Computed values

- orthorhombic RuCuAl2 (space group Amm2, orthorhombic), (001)-plane biaxial strain: -3%: PET-OMat-S (machine-learned potential) E_strain 16.12 meV/atom, direction-averaged in-plane stress σ_ip (positive for tension) -6.307 GPa
- orthorhombic Ba2LaAg3O7 (space group Pmmm, orthorhombic): BLYP density of states within about 0.4 eV of the Fermi energy 0.249 states/eV per atom
- monoclinic ordered W0.5Mo0.5S1.5Se0.5 (space group Cm, monoclinic), [001], [010] shear strain component = +2.25%: GFN1-xTB (tight binding) (remark: doubtful: it relaxed to a cell whose proportions differ from the given one's by over 8%) E_strain 1.928 meV/atom, τ_shear 1.560 GPa
- Mn6RuPtN2 (space group P4/mmm), -2% biaxial strain in the (110) plane: PBE (remark: doubtful) net magnetization 1.19 Bohr magnetons per atom
- orthorhombic InAuO (space group Cmme, orthorhombic): SevenNet-l3i5 (machine-learned potential) (remark: doubtful: it relaxed to a cell whose proportions differ from the given one's by over 8%) heat of formation -0.31 eV per atom
- monoclinic ordered Hf0.6Zr0.4N (space group C2/m, monoclinic): PBEsol (remark: doubtful: it includes the strain energy of another functional's geometry) heat of formation -1.96 eV per atom
- orthorhombic Ti6BC3 (space group Amm2, orthorhombic): PET-OMat-S (machine-learned potential) (remark: without LO-TO splitting) highest optical phonon frequency at Γ 702 cm⁻¹
- orthorhombic ordered Ge0.25Si0.75O2 (space group Immm, orthorhombic), +3% (010) biaxial strain, out-of-plane dimension fixed: PBEsol electron band mass 0.36 mₑ
- Pd2Si (space group P63/mmc): LDA density of states within about 0.2 eV of the Fermi energy 0.443 states/eV per atom
- zinc-blende GaAs (space group F-43m): r²SCAN electron band mass 0.05 mₑ [experiment: electron mass = 0.067 m_e (bulk)]
- InCuO (space group P-42m): HSE06 theoretical energy band gap 0.00 eV
- rutile manganese difluoride (space group P42/mnm, tetragonal): PBEsol ρ_calc 3.942 g cm⁻³, nearest-neighbor distance averaged over all atoms 2.092 Å, a-axis lattice constant 4.875 Å, unit-cell parameter c 3.294 Å, average Mn-site bond length (6 nearest neighbors) 2.119 Å [experiment: density = 3.98 g/cm³ (given as specific gravity), a = 4.873 Å (rutile)]
- Al6P5As (space group P3m1), +2% biaxial strain in the (0001) plane: LDA E_strain 9.406 meV/atom, direction-averaged in-plane stress σ_ip (positive for tension) 3.600 GPa
- anatase VO2 (space group I41/amd), on the lattice of TiO2: PBE nearest-neighbor distance averaged over all atoms 1.955 Å, average V-site bond length (6 nearest neighbors) 1.956 Å
- rhombohedral KLaTe2 (space group R-3m, rhombohedral), +3% [1-100] uniaxial strain: PBE volume per atom 40.2 Å^3/atom [experiment: unstrained KLaTe2 (R-3m): volume = 38.36 Å³/atom (diffraction)]
- monoclinic CsSbO2 (space group C2/c, monoclinic): PBEsol volume per atom 23.4 Å^3/atom
- L12 FeNi3, +0.5% [001] uniaxial strain: PBEsol net magnetization 1.19 Bohr magnetons per atom [experiment: unstrained FeNi3 (Pm-3m): saturation moment per atom = 1.183 μB (magnetic induction)]
- PdNi (space group Pm-3m): PBEsol (remark: doubtful: it includes the strain energy of another functional's geometry) energy relative to the C2/m phase 47.99 meV/atom
- tetragonal MnCoPt6 (space group P4/mmm, tetragonal), [001], [100] shear strain component = +6.75%: LDA net magnetization 0.85 Bohr magnetons per atom
- tetragonal LiNiH2 (space group P4/mmm, tetragonal), at a pressure of 10 GPa: PBEsol volume per atom 6.3 Å^3/atom
- monoclinic BiVSe4 (space group P21/m, monoclinic), initial space group P21/m: PBE+D3(BJ) heat of formation -0.27 eV per atom
- HfTiTe4 (space group P-4m2): PBE volume per atom 28.9 Å^3/atom
- Sb2SeTe2, two-dimensional crystal, in-plane ε_xx = ε_yy = -3%: LDA (remark: doubtful) electron affinity (EA) 4.42 eV
- tetrataenite (NiFe), +1.6% [001] uniaxial strain: PBE volume per atom 11.4 Å^3/atom [experiment: unstrained NiFe (P4/mmm): volume = 11.49 Å³/atom (diffraction)]
- trigonal Co2Ag3Cu11 (space group P3m1, trigonal), ε = -2.4% along [0001], all other strain components zero: LDA nearest-neighbor distance averaged over all atoms 2.471 Å, shortest Cu–neighbor distance in the first coordination shell 2.423 Å, longest Cu bond length in the first coordination shell 2.650 Å
- Hf2Zr2Se5Te3 (space group Pm): PBE+D3(BJ) volume per atom 26.0 Å^3/atom
- orthorhombic TiNbSi4 (space group F222, orthorhombic), -1.6% [100] uniaxial strain: PBE density of states within about 0.2 eV of the Fermi energy 0.273 states/eV per atom, E_strain 3.982 meV/atom, uniaxial stress (tension positive) -5.654 GPa
- monoclinic K2V2O5F2 (space group C2/c, monoclinic): PBE+U net magnetization 0.00 Bohr magnetons per atom
- orthorhombic ordered Mg0.5Zn0.5Se (space group Pmn21, orthorhombic): LDA hole effective mass (harmonic mean over directions) 0.349 mₑ
- TaHfCN (space group R3m): LDA density of states within about 0.2 eV of the Fermi energy 0.286 states/eV per atom, avg. Fermi velocity v_F 7.964 10⁵ m/s
- C15 TaV2, ε = +2% along [001], all other strain components zero: r²SCAN nearest-neighbor distance averaged over all atoms 2.657 Å, shortest Ta–neighbor distance in the first coordination shell 2.949 Å, longest Ta bond length in the first coordination shell 3.095 Å
- Ga4P3As (space group Cm), +1.5% uniaxial strain along [010]: PBE volume per atom 21.7 Å^3/atom